First-principles data

Calculations on In$_2$AsSb (P$\bar{4}$m2) (on the lattice of In2PSb) with r2SCAN+rVV10 yield a calculated band gap E$_g$ of 0.00 eV. Experiment gives InAs0.50Sb0.50 (alloy, zinc blende, F-43m) a band gap of 0.11 eV (film, 5 K, magneto-infrared transmission). With HSE06@PBE, we obtain for SnSiO$_4$ (P2$_1$/c) (+1.2% biaxial strain in the (001) plane) a calculated band gap E$_g$ of 3.93 eV.